Within r²SCAN+rVV10, YTaIr2Sb2 (Pmn2_1) (remark: doubtful: it includes the strain energy of another functional's geometry) is found to have a heat of formation of -0.88 eV per atom. SnPbO2 (Pm) ((1,1) superlattice) was studied in DFT-LDA, where its orientationally averaged effective hole mass (harmonic average) equals 1.151 mₑ. TaNbS4 (P3m1) (4 + 4 superlattice) was studied in HSE06+D3(BJ), where its DOS within ~0.4 eV of EF equals 0.434 states/eV per atom. Within HISS, a 2D sheet of NiO2 (nickel dioxide) (bilayer, 180° twist, O on top of O) is found to have a CBM depth below vacuum of 6.87 eV. Within AM05, BaSrO4 (P-1) (2 + 2 superlattice) is found to have a volume per atom of 15.6 Å³/atom. Ti2Rh (I4/mmm) was studied in PET-MAD-S 1.6 (machine-learned potential), where its heat of formation equals -0.69 eV per atom. ZrTaNbMoS8 (Pm) ((2,2) superlattice) was studied in optPBE-vdW, where its calculated Eg equals 0.00 eV. LaCePt8 (P4/mmm) ((1,1) superlattice) was studied in DFT-LDA, where its reflectance at 589 nm equals 59.07 %, its extinction coefficient κ (λ = 589 nm) equals 3.747, its n(193 nm) equals 1.295 and its extinction coefficient κ (λ = 193 nm) equals 1.952. ZrTiGe (P4/nmm) was studied in PET-OMAD-S (machine-learned potential), where its volume per atom equals 17.7 Å³/atom. Within HSE, LaAuO2 (P2/c) is found to have a heat of formation of -2.25 eV per atom. Within MS-PBEl, Fe2NiGa inverse Heusler alloy is found to have a volume per atom of 11.6 Å³/atom. When Fe2NiGa (Fm-3m) is measured, the volume is 12.07 Å³/atom (diffraction). Within GGA-PBEsol, SrCaMo2O8 (I-4) (1 + 1 superlattice) is found to have a volume per atom of 13.6 Å³/atom. Within HSE, MoNi3Cu2Pd2 (Pmm2) ((1,1) superlattice) is found to have a calculated Eg of 0.00 eV. Within DFT-LDA, TiSeS (P-4m2) (2 + 2 superlattice) is found to have a calculated Eg of 0.00 eV. A sheet of GeP was studied in r²SCAN, where its valence band maximum below the vacuum level equals 5.99 eV. Within GGA-PBEsol, Rb2Al2AsP (P2/m) (1 + 1 superlattice) is found to have a heat of formation of -0.44 eV per atom.